Calculated properties

CoCu2Be2 (I4/mmm) by r²SCAN+rVV10 -> volume per atom 9 Å^3/atom
TeSeO4 (P21) by r²SCAN+rVV10 -> volume per atom 14 Å^3/atom; vs lab value: TeSeO4 (P1): volume = 15.14 Å³/atom (diffraction)
Li2GeSiO5 (Cm) by r²SCAN+rVV10 -> volume per atom 14 Å^3/atom
MgTi3N4 (R-3m) by r2SCAN meta-GGA -> volume per atom 10 Å^3/atom
Li4SrP2 (R-3m) by r2SCAN meta-GGA -> volume per atom 18 Å^3/atom
Ti2ReGe2 (P4/mbm) by r2SCAN meta-GGA -> volume per atom 15 Å^3/atom
CoNiP (F-43m) by r2SCAN meta-GGA -> volume per atom 11 Å^3/atom
CsCl-type RhBe by DFT (PBE) -> volume per atom 11 Å^3/atom